Computed values

compound; space group; system; measured; functional; result
intermetallic MoCu2; I4/mmm, #139; in the unit cell of NbCu2; -; rev-vdW-DF2; "average DOS within approximately ±0.2 eV of the Fermi level 0.681 states/eV per atom; avg. Fermi velocity vF 4.989 10⁵ m/s"
CaRh2TlSi; I4mm; at 5 GPa; -; rMS-RPBEl; average DOS within approximately ±0.2 eV of the Fermi level 0.391 states/eV per atom
WAlB4 (tungsten aluminum boride); P6/mmm, #191; -; -; HSE06; "average DOS within approximately ±0.2 eV of the Fermi level 0.250 states/eV per atom; isotropic shear modulus μ (Hill approximation) 119.8 GPa; Young's modulus E in the Hill approximation 310.3 GPa; C11 586.4 GPa; C12 205.4 GPa; C13 74.50 GPa"
intermetallic TiPdAl; P63/mmc, #194; -; -; WC; average DOS within approximately ±0.2 eV of the Fermi level 0.749 states/eV per atom
intermetallic Ti3Ir2PdAl3; P-62m, #189; -; -; r2SCAN; average DOS within approximately ±0.2 eV of the Fermi level 0.257 states/eV per atom
RhAuSn2; P-3m1; on the lattice of NiAuSn2; -; PBEsol; "average DOS within approximately ±0.2 eV of the Fermi level 0.389 states/eV per atom; avg. Fermi velocity vF 9.126 10⁵ m/s; ħω_p (directional average) 7.163 eV; in-plane Drude plasma frequency 7.926 eV; ωp ∥ c 5.319 eV; directionally averaged resistivity–mean free path product 9.591 10⁻¹⁶ Ω m²"
Zn4PbTe3Se2; C2/m, #12; -; -; PBEsol; average DOS within approximately ±0.2 eV of the Fermi level 0.186 states/eV per atom
FeB (iron boride); Cmcm, #63; +4.5% [100]/[001] shear strain; unstrained FeB (Pnma): ordered moment = 1.1 μB (for Fe, 4 K, magnetisation); rVV10+SOC; "average DOS within approximately ±0.2 eV of the Fermi level 0.752 states/eV per atom; largest on-site spin moment 1.494 μB; maximum absolute site-resolved orbital moment m_orb 0.026 μB"